DFT results

hexagonal C40 titanium disilicide; LDA; calculated band gap: 0.00 eV; vs observed: TiSi2 (Fddd): band gap = 0 eV (a metal, no gap)
ordered Mg0.375Cd0.125Hg0.5Se (C2, No. 5); HSE06; calculated band gap: 1.96 eV
Zr5Rh4Cu(110) surface (P4/mmm, No. 123), thickness t = 7.0 Å; HISS; calculated band gap: 0.00 eV
LaYIrGa(010) surface (Amm2, No. 38), thickness t = 8.3 Å; HSE06; calculated band gap: 0.00 eV
Mo4Cr (I4/m), (110) surface, 4.9 Å film; HSE06; calculated band gap: 0.00 eV
Nb4V2Mo3 (P-3m1, No. 164); HSE06; calculated band gap: 0.00 eV
ZrTa2Ir2Ga2(10-11) surface (R-3m, No. 166), thickness t = 7.4 Å; HSE06; calculated band gap: 0.00 eV
V7Co6(10-11) surface (R-3m, No. 166), thickness t = 8.0 Å; PBEsol; calculated band gap: 0.00 eV